PBE gives In₆SbBi₅ (space group Pmm2) (-1% biaxial strain in the (001) plane) a distance from In to its farthest first-shell neighbor of 3.989 Å and a lattice strain perpendicular to the (001) planes of 1.536 %.
PBEsol predicts that a sheet of HfPtSe₃Te has an a-axis length of 3.724 Å, a b lattice parameter of 12.26 Å, an average nearest-neighbor distance ⟨dNN⟩ of 2.571 Å, a thickness between the outermost atoms of 3.738 Å, a min. Se–1NN distance of 2.513 Å and a distance from Se to its farthest first-shell neighbor of 2.726 Å.
LDA gives tetragonal LiInO₂ (+3.6% biaxial strain in the (100) plane, other dimensions held) a calculated minimum vertical band gap of 2.217 eV.
rigid-ion Morse (force field) predicts that ordered MgSn₀.₅Ge₀.₅O₃ (space group R3) has a lowest zone-center optical phonon frequency (negative if imaginary) of 179.5 cm-1.
RPBE predicts that CoFe (space group P2₁/m) has a calculated bandgap of 0.00 eV. Measurements on CoFe (phase not stated) find a band gap of 0 eV (metallic, no gap).
PBEsol predicts that RuCo₂Cu (space group Imm2) (-4.5% uniaxial strain along [010], other dimensions held) (remark: doubtful) has an E_strain of 31.47 meV/atom.
PBEsol predicts that Sn₃PtS₇Se (space group R3m) (+1% uniaxial strain along [0001]) has a volume of 23.1 Å³ per atom.
PET-OMat-S (machine-learned potential) predicts that PdVGeSi (space group Pm) has a volume of 15.2 Å³ per atom.
MACE-MPA-0 (machine-learned potential) predicts that CdSnO₃ (space group R32) has an elastic modulus C44 of 45.90 GPa, a VRH Poisson's ratio of 0.346, a longitudinal wave speed cL in a polycrystal of 5.388 km/s, a polycrystalline transverse sound velocity of 2.611 km/s and a ΘD (elastic) of 368.1 K. Experiment gives CdSnO3 (perovskite structure, Pnma) a longitudinal speed of sound of 6.33 km/s (polycrystal) and a transverse speed of sound of 3.38 km/s (polycrystal).
PBE predicts that c-BP has an electron effective mass of 0.31 mₑ. Measurements on it find an electron mass of 0.67 m_e (zincblende, 300 K).
PBEsol predicts that wurtzite GaN (space group P63mc) has a lowest zone-center optical phonon frequency (negative if imaginary) of 136.5 cm-1, a relative permittivity εr (electronic contribution, averaged over directions) of 5.903 and a directionally averaged long-wavelength refractive index of 2.430. Experimentally, it has an electronic permittivity of 5.35 and a refractive index of 2.35 (wurtzite, at 1000 nm).
SevenNet-0 (machine-learned potential) predicts that BAlAsSb (space group Pm) has a lowest zone-center optical phonon frequency (negative if imaginary) of 54.99 cm-1.
SCAN gives a sheet of ordered Mg₀.₅Hg₀.₅Cl₂ a calculated bandgap of 2.92 eV.
PBEsol predicts that polar orthorhombic ZrO₂ (-1.5% biaxial strain in the (001) plane) has a lowest zone-center optical phonon frequency (negative if imaginary) of 126.5 cm-1, a relative permittivity εr (electronic contribution, averaged over directions) of 5.526 and a directionally averaged long-wavelength refractive index of 2.351. Experiment gives unstrained ZrO2 (phase not stated) a refractive index of 2.13. Experiment gives unstrained ZrO2 (tetragonal, P42/nmc) an electronic permittivity of 4.9 (average over directions).
EAM (force field) predicts that Al₂Cu (space group C2/m) (+1% biaxial strain in the (001) plane, other dimensions held) has an E_strain of 3.386 meV/atom and an average in-plane stress (σxx + σyy)/2 (tensile > 0) of 3.949 GPa.
r2SCAN gives NaHSeO4 (space group P21/c) (-1.2% uniaxial strain along [001]) an E_strain of 0.327 meV/atom and a uniaxial stress σ (positive in tension) of -0.481 GPa.
GW (G0W0@PBE) predicts that RbYS₂ (space group R-3m) (+1% biaxial strain in the (11-20) plane) has a calculated bandgap of 3.85 eV. In the lab, RbYS2 (R-3m) shows a band gap of 4.04 eV (doped, band edge in photoluminescence excitation).
HSE06 predicts that Sr₃ZrTiRuO₉ (space group P3m1) (-0.8% uniaxial strain along [0001]) (remark: doubtful: the run may have ended in a false, metastable or unconverged electronic or spin state) has a calculated bandgap of 0.00 eV.
PBEsol gives LiAlCo₄Se₈ (space group F-43m) a calculated minimum vertical band gap of 0.380 eV.
WC predicts that In4HfGeSi2O14 (space group Cm) has a calculated bandgap of 2.32 eV.
LDA gives Ca₃Au₃SbPAs (space group P-6) (remark: doubtful) a DOS near EF (about ±0.2 eV) of 0.061 states/eV per atom.
PBE gives NbP (space group P-6m2) (+1.5% biaxial strain in the (0001) plane) a volume of 16.5 Å³ per atom.
PBE gives TaSiCSn (space group Pmm2) (at 10 GPa) a volume of 15.9 Å³ per atom.
PBE predicts that TiSiC2 (space group P3m1) has an a-axis length of 3.216 Å, a lattice constant c of 10.60 Å, a density of 3.495 g/cm^3 and an average nearest-neighbor distance ⟨dNN⟩ of 1.944 Å.